{"compound": "Y4IrSe3", "space_group": "Cmmm", "method": "r2SCAN+rVV10", "largest atomic moment [μB]": 0.11, "magnetisation [T]": 0.00, "size of the spin polarisation at Fermi level [%]": 0.00, "lead of parallel spins over the best other order [meV per magnetic atom]": -5}
{"compound": "Bi8CuGa16S31", "space_group": "P1", "method": "r2SCAN", "remark": "the magnetic order is undecided", "largest atomic moment [μB]": 0.15, "magnetisation [T]": 0.01}
{"compound": "Mo9O26", "space_group": "P2/c", "method": "r2SCAN+U", "density [g/cm³]": 4.24, "energy above competing phases [meV/atom]": -1}
{"compound": "Mg7In8CrF40", "space_group": "P-1", "method": "r2SCAN", "volume [Å³/atom]": 13.2}
{"compound": "RbIrS2", "space_group": "R-3m", "method": "r2SCAN", "net moment [μB/atom]": 0.00}
{"compound": "ErCoC2(102)", "space_group": "Amm2", "system": "no spin", "method": "r2SCAN", "surface energy [J/m2]": 1.85}
{"compound": "Sn3S4", "space_group": "C2/m", "system": "interstitial K", "method": "the study of a defect (r2SCAN+rVV10, against HSE06's band edges)", "defect's formation energy in mid-gap, under the growth that favours it [eV]": 0.39, "interstitial's formation energy in mid-gap, from its element [eV]": -1.98}
{"compound": "antimony telluride iodide", "space_group": "P3m1", "method": "r2SCAN+D4", "volume [Å³/atom]": 36.9, "experiment": "SbTeI (C2/m): volume 34.63 Å³/atom (diffraction)"}
{"compound": "TaW", "space_group": "Cmmm", "method": "r2SCAN", "shear modulus [GPa]": 77, "Young's modulus [GPa]": 210}
{"compound": "TlBi", "space_group": "P21/m", "method": "r2SCAN+rVV10", "volume [Å³/atom]": 31.0}
{"compound": "Sr3Bi5", "space_group": "Fdd2", "method": "r2SCAN", "energy of formation [eV/atom]": -0.75}
{"compound": "Sr2Cu2ZnO2S2", "space_group": "I4/mmm", "system": "oxygen monovacancy", "method": "r2SCAN, against HSE06's band edges", "defect's donor level, below the conduction-band bottom [eV]": 0.60, "defect's deepest level, from the nearer band edge [eV]": 0.74}
{"compound": "AgAuO2", "space_group": "P21/c", "method": "HSE06", "computed least direct gap [eV]": 2.10}
{"compound": "tetragonal inverse spinel zinc orthogermanate", "method": "r2SCAN", "density [g/cm³]": 6.11, "energy above competing phases [meV/atom]": -29, "cohesive energy [eV/atom]": 4.35, "experiment": "Zn2GeO4 (hexagonal, R-3): density 4.82 g/cm³"}
{"compound": "Mg7Tl5", "space_group": "Cmmm", "system": "(112) surface", "method": "r2SCAN+rVV10", "surface energy [J/m2]": 0.64}
{"compound": "Ba2AlGe2", "space_group": "Ibam", "method": "r2SCAN", "mean energy of a set of vacancies [eV]": 1.20}
{"compound": "ordered In0.5Al0.5P", "space_group": "P-4m2", "system": "silver on the indium site", "method": "the study of a defect (r2SCAN, against HSE06's band edges, with one trapped carrier's self-interaction removed)", "defect's formation energy in mid-gap, under the growth that favours it [eV]": 1.51}
{"compound": "Y2MgGe2(100)", "space_group": "P4/mbm", "method": "PBEsol", "surface energy [J/m2]": 1.34}
{"compound": "ordered Sc0.25In0.75N(31-3)", "space_group": "Cm", "method": "r2SCAN", "surface energy [J/m2]": 1.55}
{"compound": "Ba7B4Se13", "space_group": "C2/c", "method": "r2SCAN+rVV10", "density [g/cm³]": 4.89, "energy above competing phases [meV/atom]": -34, "cohesive energy [eV/atom]": 4.70}
{"compound": "Zn5SeS4", "space_group": "I-4m2", "method": "r2SCAN", "energy of formation [eV/atom]": -0.95}
{"compound": "CaRu2B2", "space_group": "I4/mmm", "system": "interstitial N", "method": "r2SCAN", "binding energy of one added N atom [eV]": 1.19, "volume that one added N atom takes up [Å³]": 0.8, "change of the cell's net moment with one N atom added [μB]": 0.00}
{"compound": "PdGa7Rh8F48", "space_group": "R-3", "method": "r2SCAN", "volume [Å³/atom]": 11.7}
{"compound": "Ni7MoO16", "space_group": "P-1", "method": "r2SCAN", "remark": "the magnetic order is undecided", "largest atomic moment [μB]": 0.82, "magnetisation [T]": 0.09, "size of the spin polarisation at Fermi level [%]": 99, "lead of parallel spins over the best other order [meV per magnetic atom]": 0.0}